| Compound | Symmetry | Case | Functional | Remark | Result | measured |
|---|---|---|---|---|---|---|
| Cu<sub>2</sub>Co<sub>2</sub>N | P4/mmm, No. 123 | - | MACE-MPA-0 (machine-learned potential) | - | formation energy per atom 0.35 eV per atom | - |
| AuAgSn<sub>2</sub> | Pmma, No. 51 | - | MACE-MPA-0 (machine-learned potential) | - | mean atomic volume 24.0 Å3/atom | - |
| Ca2PbSn5 | Pmmm | - | PBEsol | - | lattice parameter a 4.720 Å; unit cell dimension b 4.722 Å; lattice parameter c 9.447 Å; ρ<sub>calc</sub> 6.947 g/cm³; average nearest-neighbor distance 3.317 Å; mean bond length at the Ca site for 12-fold coordination 3.339 Å | - |
| Pt2NiPdGe4 | P21 | 2 + 2 superlattice | PBE | - | formation energy per atom -0.42 eV per atom | - |
| ordered Si<sub>0.5</sub>Ge<sub>0.5</sub> | P-6m2, No. 187 | - | MACE-MPA-0 (machine-learned potential) | - | mean atomic volume 21.8 Å3/atom | - |
| In2MnAlO6 | P-6m2 | 1 + 1 superlattice | MACE-MPA-0 (machine-learned potential) | - | θ<sub>D</sub> from elastic constants 501.9 K | - |
| CoPtNi | P3m1, No. 156 | - | PBE | - | net spin moment 0.89 μ_B/atom | - |
| Bi<sub>4</sub>O<sub>4</sub>TeS | P4/mmm, No. 123 | (1+1) SL | PBE | - | mean atomic volume 19.6 Å3/atom | - |
| Mg<sub>2</sub>ZnCuO<sub>4</sub> | P-6m2, No. 187 | (1+1) SL | SevenNet-0 (machine-learned potential) | - | mean atomic volume 11.4 Å3/atom | - |
| PbI<sub>2</sub> | - | 2D sheet, bilayer, parallel stacking, I over I | PBE+D3(BJ) | - | lattice parameter a 4.535 Å; average nearest-neighbor distance 3.241 Å; distance between the outermost atomic planes 11.70 Å; interlayer separation d (center to center) 7.881 Å | - |
| Co2Ir2NiCu3 | P2 | 1 + 1 superlattice | PBE | - | density of electronic states g(E) within roughly 0.4 eV on either side of the Fermi level 1.114 states/eV per atom; spin polarisation of the electronic states near the Fermi level -43.00 %; largest local magnetic moment (spin contribution) 1.773 μB | - |
| Ge<sub>2</sub>SiCAs<sub>4</sub>O<sub>2</sub> | P1, No. 1 | (2+2) SL | PBEsol | - | average nearest-neighbor distance for carbon atoms 1.352 Å | - |
| TiTaN<sub>2</sub> | P-6m2, No. 187 | - | PBE | - | density of electronic states g(E) within roughly 0.4 eV on either side of the Fermi level 0.430 states/eV per atom | - |
| Sb<sub>2</sub>STeI<sub>2</sub> | Pmn2<sub>1</sub>, No. 31 | - | PBE+D3(BJ) | - | average electron effective mass 0.28 m0 | - |
| PbBr2 | - | sheet, two layers, turned 180°, Br over a deeper Br | rev-vdW-DF2 | - | ionization potential (IP) 7.16 eV | - |
| InGaTe2 | - | sheet, two layers, turned 180°, Te over Te | PBE0+D3(BJ)-ATM | - | calculated VBM–CBM gap 2.40 eV | - |
| HfZrCN | P-6m2, No. 187 | (2+2) SL | MACE-MPA-0 (machine-learned potential) | - | mean atomic volume 12.5 Å3/atom | - |
| MgSiS<sub>3</sub> | - | 2D sheet, parallel-stacked bilayer with S directly above non-interfacial S | LDA | doubtful | WF 5.19 eV | - |
| GaSe | - | sheet, two layers, turned 180°, Se over Se | PBE+D3(BJ) | - | electron affinity (EA) 3.92 eV | - |
| MoSeTe | - | 2D sheet, two monolayers in the same orientation, selenium above tellurium | LDA | doubtful | ionization potential (IP) 4.40 eV | - |
| Bi<sub>2</sub>O<sub>2</sub>Te | I4/mmm, No. 139 | - | PBE+D3 | doubtful: it includes the strain energy of another functional's geometry | formation energy per atom -0.91 eV per atom | - |
| SrPtAs | P6<sub>3</sub>/mmc, No. 194 | - | LDA | - | formation energy per atom -1.03 eV per atom | - |
| RuRhCoNi | Pc, No. 7 | (2+2) SL | PBEsol | - | density of electronic states g(E) within roughly 0.4 eV on either side of the Fermi level 1.251 states/eV per atom; spin polarisation of the electronic states near the Fermi level -20.50 %; largest local magnetic moment (spin contribution) 1.728 μB | - |
| In<sub>3</sub>GaAl<sub>2</sub>Sb<sub>3</sub>As<sub>3</sub> | Pmm2, No. 25 | (1+1) SL | MACE-MPA-0 (machine-learned potential) | - | formation energy per atom -0.21 eV per atom | - |
| β-SrSi<sub>2</sub> | I4<sub>1</sub>/amd, No. 141 | - | PBEsol | - | formation energy per atom -0.37 eV per atom | formation enthalpy -120.9 kJ/mol (298 K, Knudsen effusion mass spectrometry and weight loss) |
| Mg<sub>2</sub>LiAu | P-3m1, No. 164 | (3+3) SL | SevenNet-l3i5 (machine-learned potential) | - | mean atomic volume 18.7 Å3/atom | - |
| InTe | - | 2D sheet, bilayer, 180° twist, Te on top of Te | r²SCAN+D4 | - | ionization potential (IP) 5.45 eV | - |
| Ni<sub>2</sub>SnBi | P-6m2, No. 187 | (1+1) SL | PBEsol | - | formation energy per atom -0.17 eV per atom | - |
| ordered In<sub>0.5</sub>Al<sub>0.5</sub>As | P3m1, No. 156 | - | r2SCAN | - | lattice parameter a 4.151 Å; lattice parameter c 6.848 Å; ρ<sub>calc</sub> 4.738 g/cm³; average nearest-neighbor distance 2.505 Å; mean bond length at the As site for 4-fold coordination 2.553 Å | - |
| cubic perovskite CsPbF<sub>3</sub> | - | - | LDA | - | mean atomic volume 20.8 Å3/atom | volume 22.12 Å³/atom (diffraction) |
| AgAu | P4/mmm, No. 123 | (1+1) SL | PBEsol | - | mean atomic volume 16.8 Å3/atom | - |
| ordered Sn<sub>0.5</sub>Si<sub>0.5</sub>O<sub>2</sub> | F-43m, No. 216 | - | rigid-ion Morse (force field) | - | VRH Poisson's ratio 0.389; longitudinal acoustic velocity (polycrystalline average) 7.048 km s⁻¹; isotropic aggregate V<sub>S</sub> 3.004 km s⁻¹; θ<sub>D</sub> from elastic constants 357.9 K | - |